Cd4 Hg1 S6 Zn1 (space group Cm, No. 8) was studied in PBEsol, where its formation energy equals -0.57 eV/atom.

Within HSE06, the (001) surface of MgIn4Ga4 (space group I4/mmm) (9.4 Å film) (remark: doubtful) is found to have a density of states within about 0.2 eV of the Fermi level of 0.286 states/eV per atom.

Hf_Ca in Ca1 Ge2 Rh2 (space group I4/mmm, No. 139) (1 in 5) was studied in rev-vdW-DF2 (remark: doubtful: it includes the strain energy of another functional's geometry), where its substitution energy equals 1.47 eV.

Within SCAN+rVV10, S2 Sn1 Sr1(100) (space group P2_1/m, No. 11) (8.4 Å film) (remark: doubtful: it includes the strain energy of another functional's geometry) is found to have a surface energy of 0.56 J/m2.

H3 Li1 O2 (space group C2/m, No. 12) was studied in HSE06+D3, where its volume equals 7.3 Å³/atom. As measured, it has a volume of 7.59 Å³/atom (diffraction).

Cd7S6Se (space group R3m) was studied in DD-RSH-CAM, where its computed widest gap near the Fermi level equals 1.948 eV and its computed gap between filled and empty levels equals 1.948 eV.

Within r2SCAN, a film, in (101) orientation, of Al1 Ta2 (about 10 Å thick, with Ga for the outermost Al) is found to have a work function of 4.10 eV.

ordered Ba0.75Ca0.25 (space group Fm-3m, No. 225) was studied in HSE06, where its density of states within about 0.4 eV of the Fermi level equals 1.271 states/eV per atom.

Ba1 O6 Pt1 Te1(11-20) (space group P312, No. 149) (10.5 Å film) was studied in HISS (remark: doubtful: the cells may differ in a second way, such as a distortion that only some of them made, so their differences needn't come from the stated change), where its ionization energy equals 7.26 eV.

Ag1 Cu1 Hf2(110) (space group P4mm, No. 99) (14.1 Å film) was studied in BLYP, where its density of states within about 0.2 eV of the Fermi level equals 0.653 states/eV per atom.

N3 Ta4 (space group Fmmm, No. 69) was studied in PBEsol, where its volume equals 11.6 Å³/atom.

Neutral V_O (next to 1 Mo and 2 Nb) in Mo1 Nb1 O4 (space group I-4m2, No. 119) (30-atom cell) was studied in SOGGA11, where its density of states within about 0.4 eV of the Fermi level equals 0.256 states/eV per atom.

Within r2SCAN+SOC, neutral Rh_Ag in Ag2 Ba8 Pt1 Rh1 (space group P2/m, No. 10) (24-atom cell) is found to have a density of states within about 0.4 eV of the Fermi level of 0.599 states/eV per atom.

A (110) film of Cs2CrF6 (about 13 Å thick, with Br for the outermost F) was studied in HSE06 (remark: doubtful), where its work function equals 6.75 eV.

In1 Pt2 Sn3 Sr2(010) (space group Cm, No. 8) (11.1 Å film) was studied in r2SCAN+SOC, where its density of states within about 0.2 eV of the Fermi level equals 0.414 states/eV per atom.

Within PBEsol+DMFT, B1 Mn2 Rh6(111) (space group Fm-3m, No. 225) (4.5 Å film) is found to have a largest lasting moment of a d shell in the paramagnet of 4.150 μB and a largest instantaneous moment of a d shell of 4.232 μB.

Within r2SCAN+rVV10, a 2D sheet of Hf1 S2 (space group R-3m, No. 166) (2 layers) is found to have a mean electron effective mass of 0.44 m_e.

Within r2SCAN, Nb_Ga in Ga2 Te5 (space group I4/m, No. 87) (6.25% Nb) is found to have a lattice constant a of 8.146 Å, a lattice constant c of 6.947 Å, a mean distance from the doped site to its 4 nearest neighbours of 2.747 Å and a change in volume per atom of 0.302 %.

Within HSE06, La2 Sn1 Y1 (space group P4/mmm, No. 123) is found to have an elastic constant C33 of 76.81 GPa, an elastic constant C44 of 39.15 GPa and a Poisson's ratio (Hill average) of 0.245.

Within HSE06, a neutral Y vacancy in a sheet of YInI6 (32-atom cell) is found to have an ionization energy of 6.92 eV.

Within PET-OMat-S (machine-learned potential), Rb2LiRhH6 (space group P-3m1) is found to have an elastic constant C44 of 3.89 GPa and a Poisson's ratio (Hill average) of 0.235.

Within PBEsol, Cu_Mn (15-fold site) in Mn5 Si3 (space group P6_3/mcm, No. 193) (1 in 20) (remark: doubtful) is found to have a substitution energy of 0.60 eV.

Cu3 In1 Pd4 Sn1 (space group Cm, No. 8) was studied in r2SCAN, where its formation energy equals -0.33 eV/atom.

Within HSE06, Bi2Si3O9 (space group P63/m) is found to have a computed widest gap near the Fermi level of 5.100 eV and a computed gap between filled and empty levels of 5.100 eV.